Simulation summary

GeSn2N4 in Pm, pressurized to 6 GPa
functional: DFT (r2SCAN)
electron effective mass m*: 0.18 m0

β-Ge3N4 in P63/m
functional: PW91
electron effective mass m*: 0.24 m0

CSi2O6 in C2
functional: vdW-DF-C09
electron effective mass m*: 0.58 m0

SrBaHf2O6 in P4/mmm
functional: DFT (r2SCAN)
electron effective mass m*: 0.48 m0

H2O in P4_2nm, uniaxial strain ε = +3.6% along [001]
functional: DFT (LDA)
electron effective mass m*: 0.42 m0

orthorhombic CsPbBr3, +2% [100] uniaxial strain, lateral dimensions fixed
functional: DFT (r2SCAN)
electron effective mass m*: 0.72 m0

h-BN in P6_3/mmc, uniaxial strain ε = -2.4% along [11-20]
functional: DFT-PBE
electron effective mass m*: 0.53 m0

WMo3O12 in Pm, +0.75% shear, axes [010] and [100]
functional: DFT (LDA)
electron effective mass m*: 0.84 m0

Cd2SeSO8 in Pm, (001) biaxial strain, ε∥ = +2%, ε⊥ = 0
functional: DFT-PBE
electron effective mass m*: 0.39 m0

HgZn4S3Se2 in R3m
functional: DFT-PBE
electron effective mass m*: 0.10 m0

Cs2ZnS2 in Ibam
functional: DFT-PBEsol
electron effective mass m*: 0.27 m0

Ge3Si3N8 in C2, (100) in-plane biaxial strain of +1.5%
functional: DFT-PBEsol
electron effective mass m*: 0.35 m0

Ba4SrZr5O15 in Cmmm
functional: DFT (r2SCAN)
electron effective mass m*: 0.52 m0

Y2Ga3N5 in R-3m
functional: DFT (LDA)
electron effective mass m*: 0.33 m0

ScInN2 in C2/m, (001) in-plane biaxial strain of -1.6%
functional: DFT-PBEsol
electron effective mass m*: 0.37 m0

B3P2As in I-4m2, +0.5% uniaxial strain along [100]
functional: DFT-PBEsol
electron effective mass m*: 0.32 m0

SrCaTi2O6 in P4mm
functional: DFT (LDA)
remark: doubtful
electron effective mass m*: 0.57 m0

In2Ga3B3N8 in Pm
functional: DFT (r2SCAN)
electron effective mass m*: 0.30 m0

LaBiAl2O6 in R32
functional: DFT (LDA)
electron effective mass m*: 0.28 m0

InGa6AlN8 in Cm, uniaxial strain ε = +1.5% along [100]
functional: LAK
electron effective mass m*: 0.20 m0

Mg3Al2N4 in C2/c, (100) in-plane biaxial strain of +3%
functional: DFT (LDA)
electron effective mass m*: 0.25 m0

LuAl3O6 in R3, (11-20) in-plane biaxial strain of +1.5%
functional: PBE+D3
electron effective mass m*: 0.36 m0

cubic SrTiO3 in Pm-3m
functional: RPBE
electron effective mass m*: 0.58 m0
expt.: electron mass 1.8 mₑ (roughly, a density-of-states mass, at light doping, below 9 K, from the electronic specific heat, on Nb-doped single crystals)

Sc3In2N5 in R-3m
functional: DFT-PBE
electron effective mass m*: 0.63 m0